Calculated properties

When barium iron selenide (BaFe2Se3) in Pnma, No. 62 is calculated with r2SCAN+D3, the ΔHf is -1.09 eV atom⁻¹.

We ran MACE-MPA-0 (a learned potential that was trained on PBE), at its own relaxed structure and not DFT's on rock-salt sodium fluoride and found that its ΔHf is -2.71 eV atom⁻¹. Measurements on it find a formation enthalpy of -569 kJ/mol (298 K).

When orthorhombic BaZn2As2 is calculated with r2SCAN+D3, the ΔHf is -0.84 eV atom⁻¹.

We ran PBE+D3 on full-Heusler Co2TiGa and found that its ΔHf is -0.57 eV atom⁻¹. As measured, Co2TiGa (Fm-3m) has a formation enthalpy of -216.8 kJ/mol (powder, 298 K, high-temperature direct synthesis calorimetry).

When C15 ZrCr2 in Fd-3m, No. 227 is calculated with HSEsol, the ΔHf is 0.17 eV atom⁻¹.

We ran RPA on indium(III) chloride in C2/m, No. 12 (lattice parameters and atomic positions from r2SCAN+rVV10) and found that its ΔHf is -1.33 eV atom⁻¹. Measurements on InCl3 (C2/m) find a formation enthalpy of -537 kJ/mol (298 K).

We ran vdW-DF2 on P-phase NaNbO3 in Pbcm and found that its ΔHf is -2.85 eV atom⁻¹. Experimentally, NaNbO3 (Pbcm) has a formation enthalpy of -1315.9 kJ/mol (298 K).

When C49 zirconium disilicide is calculated with PBE, the ΔHf is -0.66 eV atom⁻¹. When it is measured, the formation enthalpy is -159 kJ/mol (C49, 298 K).

We ran HSEsol on CsCl-type cesium iodide in Pm-3m, No. 221 and found that its ΔHf is -1.69 eV atom⁻¹. Experiment gives CsI (Pm-3m) a formation enthalpy of -337 kJ/mol (298 K).

We ran r2SCAN on thallium bismuth telluride in R-3m, No. 166 and found that its ΔHf is -0.36 eV atom⁻¹.

We ran r2SCAN on wolframite-type magnesium molybdate in P2/c, No. 13 and found that its ΔHf is -2.48 eV atom⁻¹. In experiments on MgMoO4 (monoclinic, C2/m), the formation enthalpy is -1400.4 kJ/mol (298 K).

When KBiSe2 in R-3m is calculated with LDA, the ΔHf is -0.81 eV atom⁻¹.

We ran rev-vdW-DF2 on LiIn in Fd-3m and found that its ΔHf is -0.28 eV atom⁻¹.

When NaSc(SeO3)2 in Pnma, No. 62 is calculated with r2SCAN, the ΔHf is -1.87 eV atom⁻¹.

We ran vdW-DF2 on beta-NaFeO2-type lithium thioindate and found that its ΔHf is -1.08 eV atom⁻¹.

We ran SCAN on AsSeI in P2_1/c, No. 14 and found that its ΔHf is -0.18 eV atom⁻¹.

When rubidium tetrachloroaurate in C2/c, No. 15 is calculated with r2SCAN, the ΔHf is -1.14 eV atom⁻¹. As measured, it has a formation enthalpy of -614 kJ/mol (isoperibol solution calorimetry).

When Li2In2SiS6 in Cc is calculated with r2SCAN+rVV10, the ΔHf is -1.04 eV atom⁻¹.

We ran optB88-vdW on hexagonal magnesium diboride and found that its ΔHf is -0.19 eV atom⁻¹. In experiments on it, the formation enthalpy is -51.5 kJ/mol (calorimetry).

When A15 niobium-tin is calculated with SCAN, the ΔHf is -0.27 eV atom⁻¹. In experiments on NbSn0.3333 (alloy, Pm-3n), the formation enthalpy is -21.59 kJ/mol (298 K, Knudsen effusion mass spectrometry at high temperature).

When C12A7 in I-4, No. 82 is calculated with PBE, the ΔHf is -3.02 eV atom⁻¹. In the lab, Ca12Al14O33 (I-43d) shows a formation enthalpy of -19374 kJ/mol, or -3.4034 eV/atom (298 K).

When YAl2 in Fd-3m is calculated with r2SCANh, the ΔHf is -0.59 eV atom⁻¹. In experiments on it, the formation enthalpy is -160.4 kJ/mol (Calvet calorimetry).

When BaNd2CuO5 in P4/mbm is calculated with r2SCAN+D3, the ΔHf is -2.91 eV atom⁻¹.

We ran PBE+D3 on rock-salt MgS in Fm-3m and found that its ΔHf is -1.56 eV atom⁻¹. As measured, MgS (Fm-3m) has a formation enthalpy of -347 kJ/mol (298 K).